First-principles data

Ga3AlP4 (I-42m, tetragonal); GGA-PBEsol; harmonic mean of the directional hole effective masses: 0.242 m0
VMoC (I-4m2, tetragonal); PET-MAD-S 1.6 (machine-learned potential); lowest ω_opt(Γ) (< 0 if imaginary): 143.7 1/cm
Nb2TiC3 (Immm, orthorhombic); r²SCAN; electronic DOS in a window of about ±0.2 eV centered on the Fermi energy: 0.310 states/eV per atom
AlB2-type ZrB2; GGA-PBEsol; intrinsic resistivity at 300 K: 4.8 μΩ-cm [measured: resistivity 10 μΩ cm (AlB2-type hexagonal, ceramic, 300 K, four-probe ac resistivity)]
Zr2CN (R3m, rhombohedral); r²SCAN; ρλ perpendicular to the c-axis: 17.64 10⁻¹⁶ Ω m²; ρλ along the c-axis: 15.43 10⁻¹⁶ Ω m²
Pd2In3 (P-3m1, trigonal); GGA-PBEsol; incompressibility: 108 GPa
Mo3Ag (Cmmm); GGA-PBE; heat of formation: 0.24 eV atom⁻¹
ZnSe, at 2 GPa; Stillinger-Weber (force field); mean atomic volume: 22.1 Å3/atom [measured: ZnSe (F-43m) at ambient pressure: volume 22.55 Å³/atom (diffraction)]
GaAlN2 (P3m1, trigonal); PET-OMAD-S (machine-learned potential); average lattice thermal conductivity at 300 K: 165.5 W/m·K; κph(300 K) perpendicular to the c axis: 185.1 W/m·K; c-axis phonon thermal conductivity κph at T = 300 K: 126.2 W/m·K; average κL at 300 K (isotopically pure): 177.7 W/m·K
LuRu2Si2 (I4/mmm, tetragonal); PET-OMAD-S (machine-learned potential); Voigt–Reuss–Hill shear modulus: 65.17 GPa; modulus of elasticity (Hill average): 172.0 GPa; stiffness matrix element C11: 253.6 GPa; stiffness matrix element C12: 115.2 GPa; stiffness matrix element C13: 114.4 GPa; stiffness matrix element C33: 236.5 GPa
ScAlN2 (R3m, rhombohedral), +1% [1-100] uniaxial strain; r²SCAN (remark: doubtful); average electron effective mass: 1.66 m0
InW3 (Fm-3m); PW91; mean atomic volume: 17.1 Å3/atom
3C-SiC; vdW-DF-cx; calculated smallest direct gap: 4.498 eV [measured: smallest direct gap 6.0 eV (3C, 298 K)]
rutile GeO2 (P42/mnm, tetragonal), under biaxial strain of -1.2% in the (001) plane; SCAN; ΔE vs. the undeformed cell: 4.170 meV atom⁻¹; average in-plane stress (tensile positive): -5.413 GPa
rock-salt LaSb (Fm-3m), -1% biaxial strain in the (001) plane; r²SCAN; mean atomic volume: 34.7 Å3/atom [measured: unstrained LaSb (Fm-3m): volume 34.17 Å³/atom (diffraction)]
SrMg2As2 (P-3m1, trigonal); PET-OMat-S (machine-learned potential); mean atomic volume: 25.5 Å3/atom
H-phase Ti2CS; r²SCAN; mean atomic volume: 12.5 Å3/atom [measured: volume 12.49 Å³/atom (diffraction)]
NbSiAs (P4/nmm); r²SCAN (remark: doubtful: the k-mesh, or the interpolation on it, may be too coarse); intrinsic resistivity at 300 K: 40.7 μΩ-cm [measured: resistivity 410 μΩ cm (300 K)]
hexagonal diamond Si (P63/mmc, hexagonal); GW (G₀W₀@LDA); calculated smallest direct gap: 1.610 eV [measured: Si (Fd-3m): smallest direct gap 3.48 eV]
cubic antiperovskite Sr3NSb; GGA-PBE; mean atomic volume: 28.2 Å3/atom
Sc4As3P (Pm-3m, cubic); r²SCAN (remark: doubtful: it includes the strain energy of another functional's geometry); enthalpy of mixing ΔH_mix from the Fm-3m end members ScAs and ScP: 8.004 meV atom⁻¹
L12 PdCu3 (Pm-3m, cubic), under biaxial strain of +0.8% in the (001) plane; MEAM (force field) (remark: without LO-TO splitting); top zone-centre optical mode: 211 1/cm
wurtzite CdSe (P63mc, hexagonal); GGA-PBE; mean atomic volume: 30.0 Å3/atom [measured: volume 28.05 Å³/atom (diffraction)]
TaWTi2 (Fm-3m); GGA-PBEsol (remark: without LO-TO splitting); top zone-centre optical mode: 221 1/cm